Calculated properties

Q: What does DFT (PBE) give for Al3 As2 Sb1 (P3m1) ((0001)-plane biaxial strain: -3%)?
A: The hole effective mass (harmonic mean over directions) is 0.231 m0, the strain energy per atom is 20.41 meV per atom and the mean in-plane stress (negative in compression) is -4.397 GPa.

Q: What does r2SCAN+rVV10 give for PbSnO2 (P4mm) (remark: without LO-TO splitting)?
A: The ω_max(Γ) is 459 cm⁻¹.

Task: estimate the DFT (PBEsol) result for Al1 F12 Ga1 Na6 (R-3m) (remark: doubtful).
Answer: hole effective mass (harmonic mean over directions) 3.711 m0

Task: estimate the GW (G0W0@PBE) result for cubic gallium phosphide ((110)-plane biaxial strain: +2%).
Answer: calculated band gap Eg 1.90 eV
As measured, unstrained GaP (sphalerite, F-43m) has a band gap of 2.24 eV (298 K).

Task: estimate the DFT (PBE) result for Co3 Fe1 Mn1 Pt3 (Pmmm).
Answer: average DOS within approximately ±0.2 eV of the Fermi level 1.242 states/eV per atom, spin polarization around the Fermi energy 4.05 % and largest local magnetic moment (spin contribution) 2.892 μB

Task: estimate the DFT (PBE) result for FeSi-type RuSi (P213) (-2.25% biaxial strain in the (001) plane).
Answer: volumetric mass density 8.209 g/cm3, ⟨dNN⟩ 2.391 Å, d_min(Ru–first shell) 2.391 Å, longest Ru bond length in the first coordination shell 2.905 Å and strain along the (001) plane normal 2.727 %
Experimentally, unstrained RuSi (FeSi type, P213) has a density of 8.25 g/cm³.

Task: estimate the DFT (PBEsol) result for Ge5 Si3 (Cm) ((001)-plane biaxial strain: +2%).
Answer: strain energy per atom 8.359 meV per atom and mean in-plane stress (negative in compression) 2.989 GPa

Task: estimate the DFT (PBE) result for L11 PtCu (R-3m).
Answer: average DOS within approximately ±0.2 eV of the Fermi level 0.436 states/eV per atom and average Fermi velocity 7.285 10⁵ m/s

Task: estimate the PBE+D3(BJ) result for Al1 Bi2 Cl2 Nb1 (P2/m).
Answer: average DOS within approximately ±0.2 eV of the Fermi level 0.644 states/eV per atom

Task: estimate the DFT (PBEsol) result for Ge2 N4 Si1 Ti1 (I-4).
Answer: average DOS within approximately ±0.2 eV of the Fermi level 0.173 states/eV per atom

Q: What does DFT (PBE) give for Ge1 Pb4 Sn5 (Imm2)?
A: The atomic volume is 38.8 Å^3/atom.

Task: estimate the DFT (PBEsol) result for C5 Mo1 Si4 (P3m1) (under uniaxial strain of +2.4% in the [11-20] direction).
Answer: calculated band gap Eg 0.00 eV

Task: estimate the WC result for Al1 In1 O6 Sc2 (R3).
Answer: enthalpy of formation -2.99 eV per atom

Task: estimate the RPBE result for Al2 Hf1 O6 Pb1 (P4/mmm) (at 2 gigapascals) (remark: doubtful).
Answer: hole effective mass (harmonic mean over directions) 2.326 m0

Q: What does DFT (PBEsol) give for platinum silicide (PtSi) (P213)?
A: The enthalpy of formation is -0.54 eV per atom.
As measured, PtSi (Pnma) has a formation enthalpy of -120 kJ/mol (298.15 K).

Task: estimate the AM05 result for a two-dimensional crystal of B2 N1 P1 (+3% in-plane biaxial strain) (remark: without LO-TO splitting).
Answer: ω_max(Γ) 1144 cm⁻¹